DFT results

[WC] rhombohedral RuCoSi₄ (R-3m, rhombohedral), under an applied pressure of 10 GPa: calculated band gap = 0.0 eV
[HSE06@PBE] NaMgAs (P4/nmm), -1.5% uniaxial strain along [001]: calculated band gap = 1.7 eV
[PBE0@PBE] hexagonal ordered Ga₀.₅Al₀.₅BN₂ (P-6m2, hexagonal), under an applied pressure of 2 GPa: calculated band gap = 4.4 eV
[GFN1-xTB (tight binding)] rhombohedral ordered Si₀.₅Ge₀.₅ (R-3m, rhombohedral), biaxially strained by -0.5% in the (0001) plane (remark: doubtful: the gap is so narrow that the bands may be crossed or inverted): calculated band gap = 0.1 eV; vs expt.: Si0.5Ge0.5 (alloy, amorphous): optical gap = 1.45 eV (film, hydrogenated a-Si,Ge:H, about 50 at.% Ge, glow discharge, Tauc plot)
[DFT (PBEsol)] monoclinic Ga₆AsSb₅ (Cm, monoclinic), biaxially strained by +1% in the (001) plane: calculated band gap = 0.0 eV
[PBE0@PBE] Be3ZnO4 (I-42m): calculated band gap = 7.1 eV
[DFT (PBEsol)] YSc3O6 (R3), +2.4% uniaxial strain along [0001], other dimensions held: calculated band gap = 4.2 eV
[PBE+SOC] trigonal TiNbC (P3m1, trigonal): calculated band gap = 0.0 eV
[PBE0@PBE] rhombohedral ordered LiTa₀.₅Nb₀.₅O₃ (R-3, rhombohedral), biaxially strained by +1.2% in the (0001) plane: calculated band gap = 5.4 eV
[DFT (PBEsol)] rhombohedral perovskite potassium niobium oxide: calculated band gap = 2.1 eV
[HSE06@PBE] trigonal ordered W₀.₅Mo₀.₅Se₁.₅Te₀.₅ (P3m1, trigonal), under uniaxial strain of -3% in the [1-100] direction: calculated band gap = 1.0 eV
[PBE0] tetragonal scandium orthoniobate (ScNbO₄) (P-4m2, tetragonal): calculated band gap = 4.0 eV; vs expt.: ScNbO4 (monoclinic wolframite-type, P2/c): band gap = 4.8 eV (powder, UV-vis diffuse reflectance)
[HSE03] ScInN2 (R-3m), -4.5% uniaxial strain along [0001]: calculated band gap = 3.0 eV
[rSCAN] cubic perovskite lead metastannate (Pm-3m, cubic): calculated band gap = 1.7 eV; vs expt.: PbSnO3 (Fd-3m): band gap = 2.8 eV (powder, UV-vis diffuse reflectance)
[TPSS] GeSb2Te4 (I-4m2), on the lattice of SnSb2Te4: calculated band gap = 0.0 eV
[B3LYP] orthorhombic Pb₂TiSnO₆ (Pmm2, orthorhombic): calculated band gap = 3.5 eV